Simulation summary

revPBE+D3 run on AgAsS2 (space group R-3m, rhombohedral) finished: volume = 18.9 Å³ per atom [experiment: AgAsS2 (R-3): volume 21.44 Å³/atom (diffraction)]